{"formula": "GaNbO4", "sg": "I4_1md", "xc": "PET-MAD-S 1.6 (machine-learned potential)", "remark": "without LO-TO splitting", "highest phonon wavenumber at q = 0 (without LO–TO splitting) [1/cm]": 835}
{"formula": "Zr2Ag3", "sg": "P4/nmm", "case": "-1% (100) biaxial strain", "xc": "DFT-PBEsol", "remark": "without LO-TO splitting", "highest phonon wavenumber at q = 0 (without LO–TO splitting) [1/cm]": 221}
{"formula": "ε-FeSi", "sg": "P2_13", "case": "+2% (001) biaxial strain", "xc": "DFT-PBEsol", "remark": "without LO-TO splitting", "highest phonon wavenumber at q = 0 (without LO–TO splitting) [1/cm]": 467, "lab value": "unstrained FeSi (cubic B20, P213): highest zone-centre phonon 436 cm⁻¹ (Raman scattering)"}
{"formula": "Sc2ZrIn", "sg": "P4/mmm", "xc": "DFT-HSE06", "remark": "without LO-TO splitting", "highest phonon wavenumber at q = 0 (without LO–TO splitting) [1/cm]": 212}
{"formula": "Ba3In4O9", "sg": "R3", "xc": "MACE-MPA-0+D3(BJ) (machine-learned potential)", "remark": "without LO-TO splitting", "highest phonon wavenumber at q = 0 (without LO–TO splitting) [1/cm]": 626}
{"formula": "β-GaSe", "sg": "P6_3/mmc", "case": "uniaxial strain ε = -1.5% along [1-100]", "xc": "HSE06+D3", "remark": "without LO-TO splitting", "highest phonon wavenumber at q = 0 (without LO–TO splitting) [1/cm]": 313, "lab value": "unstrained GaSe (hexagonal layered (beta), P63/mmc): highest zone-centre phonon 306.4 cm⁻¹ (single crystal, Raman scattering)"}
{"formula": "Cd2GeO4", "sg": "C2/m", "case": "on the lattice of Cd2HfO4", "xc": "DFT-r2SCAN", "remark": "without LO-TO splitting", "highest phonon wavenumber at q = 0 (without LO–TO splitting) [1/cm]": 632}
{"formula": "SnTiO3", "sg": "P2_1/m", "case": "-1.2% (010) biaxial strain", "xc": "r²SCAN+rVV10", "remark": "without LO-TO splitting", "highest phonon wavenumber at q = 0 (without LO–TO splitting) [1/cm]": 794, "lab value": "unstrained SnTiO3 (R-3): highest zone-centre phonon 706 cm⁻¹ (powder, 300 K, Raman)"}